DFT results

We ran DFT-LDA on C₁₄H₁₂F₄At₂N₂ (P2₁/c) and found that its formation energy is -0.3 eV/atom.
We ran HSE06+D3(BJ) on C₁₀H₄Br₂N₄S₄ (P2₁/c) (at 1 GPa) and found that its volume is 14 Å³/atom. Experimentally, C10H4Br2N4S4 (P21/c) at ambient pressure has a volume of 15.41 Å³/atom (296 K, diffraction).
We ran DFT-LDA on As₂CdLaLi (P3m1) and found that its volume is 23 Å³/atom.
We ran SevenNet-0 (machine-learned potential) on Co6PdGe4 (P3m1) and found that its formation energy is -0.1 eV/atom.
We ran r2SCAN meta-GGA on BiTe (Fm-3m) (-0.75% biaxial strain in the (001) plane) and found that its density is 8.368 g/cm³, its mean distance to the nearest neighbour is 3.210 Å, its shortest distance from Te to its first shell of neighbours is 3.210 Å, its longest distance from Te to its first shell of neighbours is 3.241 Å and its strain normal to the (001) plane is 0.208 %. Experiment gives unstrained BiTe (tsumoite, P-3m1) a density of 8.16 g/cm³ (measured specific gravity).
We ran DFT (PBEsol) on BeHg3S2Se2 (R3m) (on the lattice of BeCd3S2Se2) and found that its computed band gap is 0.0 eV.
When Au7Ag2In2 (C2/m) (+1% uniaxial strain along [001]) is calculated with TM, the density of states within about 0.4 eV of the Fermi level is 0.291 states/eV per atom.
We ran r2SCAN+D4 on CH₃N₃O₂Se (P1̄) (at 8 GPa) and found that its volume is 9 Å³/atom.